BeAg24Ca7F48 in #8 was studied in DFT-r2SCAN, where its calculated band gap equals 0.19 eV. Within r2SCAN+rVV10, GaCuAgBS4 in #82 is found to have a bulk modulus K of 95 GPa. Pt4Ni2TiSc in #139 was studied in DFT-r2SCAN, where its bulk modulus K equals 222 GPa. Within DFT-r2SCAN, Ga3InTa12C8Sb in #156 is found to have an average volume per atom of 13.9 Å³ per atom. Lu2CuAl3 in R-3m was studied in DFT-r2SCAN, where its formation energy equals -0.50 eV atom⁻¹. CsHf20HTe8 in Pm (no spin) was studied in r2SCAN+rVV10, where its mass per unit volume equals 9.47 g/cm³, its E_coh per atom equals 5.73 eV atom⁻¹ and its DOS(E_F) equals 0.501 per eV per atom. Within DFT-r2SCAN, LiSrGaN2 in P21/c is found to have an average volume per atom of 13.1 Å³ per atom. In the lab, LiSrGaN2 (C2/m) shows a volume of 13.00 Å³/atom (diffraction). Within DFT-r2SCAN, KPa2ScP4 in R-3m is found to have a shear modulus G of 39 GPa and a tensile modulus of 98 GPa. Within DFT-HSE06, ZnLiNaTe2 in #156 is found to have a calculated E_g (direct) of 1.78 eV and a bandgap calculated with spin–orbit coupling (SOC) of 1.49 eV. Within DFT-r2SCAN, Li2Cu8Mg2As4S13 in I222 is found to have an average volume per atom of 19.2 Å³ per atom. Within GW (G0W0@r2SCAN), strontium nitride fluoride in #166 (start: r²SCAN) is found to have a calculated band gap of 2.89 eV. Within r2SCAN+rVV10, As4S29 in #1 is found to have an average volume per atom of 26.8 Å³ per atom. Within DFT-PBEsol, a (0 4 1)-oriented Ga3PtNi2 surface in #65 (no spin) is found to have a surface energy γ of 1.60 J m⁻². Within r2SCAN+D4, a (0001)-oriented BSCl surface in #164 is found to have a surface energy γ of 0.12 J m⁻². Li2(NH3)2AsH in P1 was studied in vdW-DF3-opt2, where its magnetic moment per atom equals 0.00 μ_B/atom. beryllium silicon nitride in #26 was studied in DFT-r2SCAN, where its STH binding energy equals 0.12 eV and its hole polaron level depth (ε_pol − E_VBM) equals 0.84 eV. A neutral Sr vacancy in Sr23SiO24 in Cm was studied in DFT-r2SCAN, where its vacancy-induced change in total magnetic moment equals 0.00 μ_B. The (01-11) surface of SrMg2N2 in P-3m1 was studied in the study of adsorption in HSE06 (starting from r2SCAN's structures) (remark: at this coverage), where its HSE06 ΔE_ads(H) equals -0.25 eV. Within r2SCAN+U, a (20-23)-oriented IrCuO2 surface in #194 is found to have a surface energy γ of 1.29 J m⁻². Bi4GeS7 in #11 was studied in vdW-DF-cx, where its mass per unit volume equals 6.50 g/cm³ and its ΔE vs. competing phases equals 37 meV/atom. CoHfAs in #62 was studied in DFT-r2SCAN, where its bulk modulus K equals 194 GPa. NaCu4Sb in F-43m was studied in DFT-PBEsol, where its formation energy equals 0.00 eV atom⁻¹. Within DFT-r2SCAN, Li5Ag3Be4F16·4H2O in #1 is found to have a magnetic moment per atom of 0.00 μ_B/atom. Nb4La12O27Se in #1 was studied in DFT-r2SCAN, where its formation energy equals -3.49 eV atom⁻¹. NiPd5 in P4/mmm was studied in DFT-r2SCAN, where its magnetic moment per atom equals 0.46 μ_B/atom. Within DFT-r2SCAN, Th2Sc3CsSe6 in #166 is found to have a formation energy of -1.77 eV atom⁻¹. NiWP6 in #12 was studied in DFT-r2SCAN, where its magnetic moment per atom equals 0.00 μ_B/atom. Within DFT-r2SCAN, the (010) surface of TaIr4Ge in Cmmm is found to have a work function Φ of 4.66 eV. Within DFT-r2SCAN, Pd5AuSn2 in Pbam is found to have a magnetic moment per atom of 0.00 μ_B/atom. Ag2SrO2 in #141 was studied in DFT-r2SCAN, where its formation energy equals -1.28 eV atom⁻¹. Within DFT-r2SCAN, Ca3UO6 in P21/c is found to have a bulk modulus K of 113 GPa. Within DFT-r2SCAN, a (11-21)-oriented InTlNb12Si4C6 surface in #174 is found to have a surface energy γ of 2.05 J m⁻².